compound, space group, case, experimental value, method, remark, result
Cd2CuGaS4, "Pmn21, #31", -, -, r2SCAN, -, crystal density 4.64 g/cm3; E_compound − E_competing phases 19 meV/atom; E_coh per atom 3.32 eV atom⁻¹
ZrTi2Te, I-4, -, -, r2SCAN, the magnetic order is undecided, magnetization M 0.0 Bohr magnetons per atom
LaPd3Pt2, "Cmmm, #65", -, -, r2SCAN, -, magnetization M 0.0 Bohr magnetons per atom
Ca2P2S6, "P21/c, #14", -, -, r2SCAN, -, formation enthalpy -1.2 eV atom⁻¹
zirconium diantimonide(100), "Pnnm, #58", -, -, r2SCAN, -, work function Φ 4.2 eV
CoRu7, "P-6m2, #187", -, -, r2SCAN, -, modulus of elasticity in shear 175 GPa; Young's modulus of elasticity 442 GPa
magnesium aluminium oxide, "Imma, #74", -, MgAl2O4 (Fd-3m): bulk modulus 194 GPa (300 K), r2SCAN, -, bulk elastic modulus 200 GPa
I-copper tungsten selenide, -, -, -, r²SCAN+rVV10, -, magnetization M 0.0 Bohr magnetons per atom
lutetium sesquisulfide, "Fddd, #70", spin-restricted, -, r2SCAN, -, "calculated smallest direct band-gap energy Eg,dir 2.06 eV"
Hf2MgN3(10-12), "P-3m1, #164", -, -, r2SCAN, -, surface formation energy 1.5 J/m2
MnPtSb, F-43m, -, "ordered moment 4.02 μB (for Mn, XMCD sum rules), saturation magnetisation 0.691 T (bulk value, approximate)", r2SCAN, -, largest atomic magnetic moment 4.12 Bohr magnetons; spontaneous magnetization 0.81 T; Fermi-level spin polarization magnitude 43 %; energetic preference for ferromagnetism over the lowest-lying alternative ordering 125 meV per magnetic atom
RbScO2, P63/mmc, -, -, r2SCAN, -, crystal density 4.61 g/cm3; E_compound − E_competing phases -27 meV/atom; E_coh per atom 5.55 eV atom⁻¹
Ag8Al8Cd15O32Rh, "I-4, #82", -, -, HSE06, -, calculated energy gap 1.1 eV
Ba3N4W, "Pbca, #61", -, -, HSE06, -, "calculated smallest direct band-gap energy Eg,dir 2.94 eV"
HgSnTe4Tl2, "I-42m, #121", -, -, r²SCAN+rVV10, -, crystal density 7.90 g/cm3; E_compound − E_competing phases -17 meV/atom; E_coh per atom 2.66 eV atom⁻¹
CaIrNiSi2, "I-4m2, #119", neutral V_Ca defect, -, r2SCAN, -, net magnetic moment of the vacancy supercell relative to the pristine supercell 3.46 Bohr magnetons
LaBiOS2, P4/nmm, -, -, vdW-DF3-opt2, -, crystal density 6.26 g/cm3; E_compound − E_competing phases 2 meV/atom
Br2ClCsHg, "P4/mmm, #123", -, -, r²SCAN+rVV10, -, volume per atom 33 Å³/atom
HfRu2Zr(100), "Fm-3m, #225", -, -, r2SCAN, -, surface formation energy 2.5 J/m2
Ir3Si2, P-3m1, (01-11) surface, -, LDA, -, surface formation energy 2.4 J/m2
chalcopyrite silver indium disulfide, "I-42d, #122", -, "band gap 1.87 eV (chalcopyrite, 300 K)", an optimally tuned hybrid with spin-orbit coupling, -, calculated energy gap 1.8 eV
Fe4MnSi2V, "R-3m, #166", "neutral Vac_Fe defect, Fe-rich regime", -, r2SCAN, -, formation enthalpy 0.4 eV
BaLiO3Y, "Cmcm, #63", -, -, r²SCAN+rVV10, -, modulus of elasticity in shear 52 GPa; Young's modulus of elasticity 134 GPa
Sc2CoCuSn2, Pmc21, -, -, r2SCAN, -, volume per atom 19 Å³/atom